Simulation summary

[DFT (PBEsol)] ferroelectric lithium niobate [R3c], zirconium incorporated on the niobium sublattice (Zr(Nb)), 1 in every 8 substituted: lattice constant a = 5.152 Å, c = 13.90 Å, mean dopant-site bond length (CN = 6) = 2.082 Å, ΔV_atom/V_atom = 1.223 %
[DFT (r2SCAN)] TiCrP (titanium chromium phosphide) [P-62m], arsenic incorporated on the phosphorus sublattice (As(P)) (6-fold site), 16.7% As substitution: lattice constant a = 6.401 Å, c = 3.272 Å, mean dopant-site bond length (CN = 6) = 2.372 Å, ΔV_atom/V_atom = 1.939 %
[DFT (PBE)] diamond cubic Si [Fd-3m]: lattice constant a = 5.475 Å, ρ_calc = 2.273 g/cm³, average nearest-neighbor distance = 2.371 Å, average distance from Si to its 4 nearest neighbors = 2.371 Å [experiment: a = 5.431 Å (crystalline), density = 2.33 g/cm³ (cubic, 298 K)]
[PBE+D3(BJ)] ZrTiS4 (zirconium titanium sulfide) [P-3m1], arsenic incorporated on the sulfur sublattice (As(S)) (next to 3 Ti), doped with 6.25% arsenic and biaxially strained by +1% in the (0001) plane: lattice constant a = 3.543 Å, c = 11.07 Å, mean dopant-site bond length (CN = 3) = 2.588 Å, ΔV_atom/V_atom = -0.974 %
[DFT (PBEsol)] SnGeSb2Te5 [Cm]: lattice constant a = 13.48 Å, b-axis length = 6.101 Å, c = 9.490 Å, ρ_calc = 6.372 g/cm³, average nearest-neighbor distance = 2.904 Å, conventional unit cell angle β = 134.2 degrees [experiment: SnGeSb2Te5 (trigonal, P-3m1): density = 6.46 g/cm³ (X-ray density)]
[DFT (PBE)] HfTi2N3 (hafnium titanium nitride) [Immm], carbon incorporated on the nitrogen sublattice (C(N)) (site 1 of 2), 16.7% C substitution: lattice constant a = 3.096 Å, b-axis length = 4.405 Å, c = 9.237 Å, mean dopant-site bond length (CN = 6) = 2.167 Å, ΔV_atom/V_atom = 0.968 %
[DFT (LDA)] In2GaN3 [P3m1], O substituting for N (site 6 of 6), 1 in 18: lattice constant a = 3.384 Å, c = 16.69 Å, mean dopant-site bond length (CN = 4) = 2.121 Å, ΔV_atom/V_atom = 0.314 %
[DFT (PBEsol)] Ge4Si [C2/m]: lattice constant a = 13.21 Å, b-axis length = 3.990 Å, c = 9.748 Å, ρ_calc = 4.739 g/cm³, average nearest-neighbor distance = 2.417 Å, conventional unit cell angle β = 119.6 degrees
[DFT (PBEsol)] Ru-Ir-Co compound RuIrCo3 [I4mm]: lattice constant a = 2.611 Å, c = 17.28 Å, ρ_calc = 13.25 g/cm³, average nearest-neighbor distance = 2.484 Å, minimum atomic pair distance r_min = 2.426 Å
[DFT (PBEsol)] NbP [P-6m2]: lattice constant a = 3.291 Å, c = 3.321 Å
[DFT (LDA)] NaAgSe (sodium silver selenide) [P4/nmm]: lattice constant a = 4.132 Å, c = 7.096 Å
[DFT (PBEsol)] GaAs, (110) film, about 10 Å thick: lattice constant a = 4.023 Å, b-axis length = 5.690 Å, average nearest-neighbor distance = 2.443 Å, thickness excluding van der Waals radii = 8.444 Å
[DFT (PBE)] Ti4Si3Ge [Fmmm]: lattice constant a = 7.311 Å, b-axis length = 7.612 Å, c = 8.630 Å
[DFT (r2SCAN)] TiMo2S4 [C2/m]: lattice constant a = 13.12 Å, b-axis length = 3.203 Å, c = 6.000 Å, ρ_calc = 5.282 g/cm³, average nearest-neighbor distance = 2.406 Å, conventional unit cell angle β = 113.4 degrees
[DFT (r2SCAN)] iridium monosilicide (IrSi) [P213], palladium incorporated on the iridium sublattice (Pd(Ir)), 1 in every 16 substituted: lattice constant a = 4.744 Å, mean dopant-site bond length (CN = 13) = 2.747 Å, ΔV_atom/V_atom = 0.234 %
[PBE+D3(BJ)] antimony triselenide (Sb2Se3) [Pnma]: lattice constant a = 11.69 Å, b-axis length = 3.991 Å, c = 11.33 Å, ρ_calc = 6.036 g/cm³, average nearest-neighbor distance = 2.687 Å, mean spacing of neighbouring layers = 5.847 Å [experiment: a = 11.788, b = 3.979, c = 11.635 Å (300 K, powder XRD, on the paper's own axes), density = 5.81 g/cm³ (orthorhombic, 298 K)]
[DFT (PBEsol)] Mo2GeSi3 [Amm2]: lattice constant a = 4.552 Å, b-axis length = 4.555 Å, c = 7.914 Å
[DFT (PBE)] CoRu7Ge4Si4 [P1], widely separated impurity pair: lattice constant a = 8.233 Å, b-axis length = 8.261 Å, c = 8.344 Å, shortest Co–Co distance = 4.433 Å
[DFT (r2SCAN)] Ti3C2Si [P63/mmc]: lattice constant a = 3.067 Å, c = 17.68 Å [experiment: a = 3.066 Å (powder, X-ray diffraction)]
[DFT (r2SCAN)] Ta-Nb-Ir compound Ta2NbIr [Fm-3m], palladium incorporated on the iridium sublattice (Pd(Ir)), 25% Pd substitution: lattice constant a = 6.453 Å, mean dopant-site bond length (CN = 8) = 2.813 Å, ΔV_atom/V_atom = 0.514 %
[DFT (r2SCAN)] 4H-germanium [P63/mmc]: lattice constant a = 4.006 Å, c = 13.15 Å, ρ_calc = 5.279 g/cm³, average nearest-neighbor distance = 2.453 Å, d_min (non-H atoms only) = 2.452 Å [experiment: a = 3.99, c = 13.107 Å (4-layer polytype, powder X-ray diffraction refinement); Ge (α, Fd-3m): density = 5.32 g/cm³]
[DFT (r2SCAN)] hexagonal WSi2 [P6222]: lattice constant a = 4.581 Å, c = 6.613 Å [experiment: a = 4.614, c = 6.414 Å (hexagonal)]
[DFT (PBE)] Bi3V3N8 (bismuth vanadium nitride) [Pm], tin incorporated on the vanadium sublattice (Sn(V)) (site 3 of 3), 1 in every 6 substituted: lattice constant a = 7.969 Å, b-axis length = 3.411 Å, c = 9.291 Å, mean dopant-site bond length (CN = 4) = 2.081 Å, ΔV_atom/V_atom = 1.072 %
[PBE+D3(BJ)] HfZrS2Se2 [P3m1], antimony incorporated on the selenium sublattice (Sb(Se)) (next to 3 Hf), 1 in every 8 substituted: lattice constant a = 3.653 Å, c = 11.96 Å, mean dopant-site bond length (CN = 3) = 2.946 Å, ΔV_atom/V_atom = 0.192 %
[DFT (r2SCAN)] Ti-Pb compound Ti3Pb [P63/mmc]: lattice constant a = 5.956 Å, c = 4.801 Å, ρ_calc = 7.899 g/cm³, average nearest-neighbor distance = 2.914 Å, minimum atomic pair distance r_min = 2.893 Å
[DFT (PBEsol)] Ba2TiPbO6 (barium titanium lead oxide) [Fm-3m]: lattice constant a = 8.256 Å
[DFT (r2SCAN)] Th2Co17 [R-3m]: lattice constant a = 8.339 Å, c = 12.19 Å
[DFT (r2SCAN)] Ta3WN4 (tantalum tungsten nitride) [P-6m2], bismuth incorporated on the tantalum sublattice (Bi(Ta)) (site 2 of 2), 1 in every 12 substituted: lattice constant a = 2.947 Å, c = 11.70 Å, mean dopant-site bond length (CN = 6) = 2.448 Å, ΔV_atom/V_atom = 3.004 %
[DFT (PBEsol)] MgHgS2 (magnesium mercury sulfide) [R3m], nitrogen incorporated on the sulfur sublattice (N(S)) (next to 1 Hg and 3 Mg), +1.5% biaxial strain in the (0001) plane (cubic {111}), 12.5% N substitution: lattice constant a = 4.158 Å, c = 18.84 Å, mean dopant-site bond length (CN = 4) = 2.117 Å, ΔV_atom/V_atom = -3.382 %
[DFT (r2SCAN)] Hf-Pd compound Hf2Pd [I4/mmm]: lattice constant a = 3.263 Å, c = 10.80 Å [experiment: a = 3.251, c = 11.061 Å (X-ray powder diffraction)]
[DFT (PBEsol)] SrPtSi (strontium platinum silicide) [P213]: lattice constant a = 6.472 Å [experiment: a = 6.499 Å (single crystal, 293 K, single-crystal X-ray diffraction)]
[DFT (PBEsol)] Li-Hg compound LiHg3 [P63/mmc], ε_biaxial = +1.2%, strain plane (0001): lattice constant a = 6.318 Å, c = 4.712 Å [experiment: unstrained LiHg3 (Ni3Sn type, hexagonal, P63/mmc): a = 6.253, c = 4.804 Å]